BaIn2O4 [Pnma] by the study of doping limits (r²SCAN, against HSE06's band edges) → p-type doping limit above the valence-band top 1.01 eV, n-type doping limit below the conduction-band bottom -0.26 eV
Ag2HgSnS4 [Pmn21] by DFT-HSE06 → computed least direct gap 1.03 eV; vs lab value: band gap 1.32 eV (wurtzite-stannite)
TlAsTeO₆ [P3̄1c, no. 163] by DFT-r2SCAN → volume 15.5 Å³/atom
Cs2GeAs2 [Ibam] by rev-vdW-DF2 → volume 36.6 Å³/atom
NiTc₂O₈ [P3̄, no. 147] by r²SCAN+U → volume 15.7 Å³/atom
CsBa2Ta3O10 [P4/mmm] by DFT-r2SCAN → energy of formation -3.17 eV/atom
ordered Ga₀.₅Al₁.₅O₃ [R3̄, no. 148] by DFT-HSE06 → computed band gap 6.89 eV; vs lab value: Ga0.5Al1.5O3 (alloy, R-3c): band gap 7.88 eV (film, XPS energy-loss onset)
PtSbAs [Pnma, no. 62] by DFT-r2SCAN → net moment 0.00 μB/atom